Computed values

Crystal	Symmetry	measured	Functional	Average volume per atom [Å³/atom]
L12 Pd$_{3}$Fe	-	-	SevenNet-l3i5 (machine-learned potential)	15
chalcopyrite copper gallium ditelluride	-	-	DFT (r2SCAN)	27
orthorhombic ordered Sn$_{0.125}$Si$_{0.375}$Ge$_{0.5}$	Fmm2	-	GFN1-xTB (tight binding)	24
tetragonal lithium copper silver sulfide (Li$_{2}$CuAgS$_{2}$)	P$\bar{4}$m2	-	PBEsol+D3	15
HfZrTaSe6	P312	-	PBE+D3(BJ)	23
orthorhombic ordered Pt$_{5}$TlAs$_{0.5}$P$_{0.5}$	Pmmm	-	PET-OMat-S (machine-learned potential)	17
cubic silver selenide (AgSe)	F$\bar{4}$3m	-	r2SCAN+D3(BJ)	25
trigonal ordered In$_{0.5}$Ga$_{0.5}$P$_{0.5}$As$_{0.5}$	P3m1	-	DFT (PBE)	25
2H-tungsten telluride	-	-	rev-vdW-DF2	26
trigonal Si$_{3}$Sn$_{2}$C	P321	-	PBEsol+D3(BJ)	19
NiCuAl2	P4/mmm	-	DFT (PBE)	13
tetragonal lithium metaaluminate	P4$_{1}$2$_{1}$2	volume 10.43 Å³/atom (345 K, diffraction)	rigid-ion Morse (force field)	10
monoclinic AsSbSTe$_{2}$	C2/m	-	DFT (PBE)	30
Au2O3	Fdd2	volume 12.95 Å³/atom (diffraction)	MACE-MPA-0 (machine-learned potential)	14
HfZr2CN2	I4mm	-	SevenNet-0 (machine-learned potential)	12
orthorhombic zirconium molybdenum sulfide (ZrMoS$_{4}$)	Pmma	-	PBE+D3(BJ)	19
rhombohedral Ga$_{2}$CO	R3m	-	MACE-MPA-0 (machine-learned potential)	13
tetragonal ordered BiGa$_{0.5}$Al$_{0.5}$Sb$_{2}$	I$\bar{4}$2m	-	PET-MAD-S 1.6 (machine-learned potential)	36
CoFe	Imma	CoFe (Pm-3m): volume 11.66 Å³/atom (diffraction)	PET-OMat-S (machine-learned potential)	11
monoclinic ordered Sn$_{0.5}$Si$_{0.5}$O$_{2}$	C2	-	RPBE+D3	18
rhombohedral SrHfO$_{2}$F$_{2}$	R3m	-	SevenNet-l3i5 (machine-learned potential)	14
tetragonal germanium monoselenide	I4/mmm	GeSe (Pnma): volume 22.91 Å³/atom (diffraction)	DFT (LDA)	21
cubic ordered Zn$_{0.5}$Cd$_{0.5}$Ni$_{2}$O$_{4}$	F$\bar{4}$3m	-	DFT (PBEsol)	10
NaCl-type cadmium(II) sulfide	-	CdS (F-43m): volume 24.81 Å³/atom (diffraction)	DFT (r2SCAN)	20